Calculated properties

1. Ti2W3Re2Os in R-3m, (01-15) surface: r²SCAN vacuum work function 4.37 eV
2. Nd3GeS2 in Immm, (103) surface: r²SCAN vacuum work function 2.91 eV
3. Y6Al2C(110) surface in Fm-3m: r²SCAN vacuum work function 3.27 eV
4. Bi2Sb(021) surface in Pmma: r2SCAN+rVV10 vacuum work function 4.22 eV
5. Sm2Au9Al3(010) surface in C2/c: r²SCAN vacuum work function 3.88 eV
6. Li3Cd in Pm-3m, (110) surface: r²SCAN vacuum work function 2.63 eV
7. Fe8Sn(01-12) surface in R-3: r²SCAN vacuum work function 4.13 eV
8. TaVRe2(331) surface in Fm-3m: r²SCAN vacuum work function 4.48 eV
9. silicon(211) surface in Ia-3: r²SCAN vacuum work function 4.79 eV; vs experimental value: Si (diamond, Fd-3m): work function = 4.85 eV (photoelectric effect and contact potential difference)
10. LaNiSn2(001) surface in Cmcm, spin-unpolarized: r²SCAN vacuum work function 3.99 eV
11. NiPtPb2(10-10) surface in P-3m1, spin-unpolarized: r²SCAN vacuum work function 4.11 eV
12. ordered Ta0.75Nb0.25N(11-20) surface in P-6m2: r²SCAN vacuum work function 4.68 eV
13. TaW3(010) surface in Immm: r²SCAN vacuum work function 4.78 eV
14. ordered IrGa0.75Al0.25(103) surface in P4/mmm: r²SCAN vacuum work function 4.79 eV
15. CuMnS2 in I-42d, (110) surface: r²SCAN vacuum work function 5.71 eV
16. MgTiB4(012) surface in Pmmm: r²SCAN vacuum work function 4.47 eV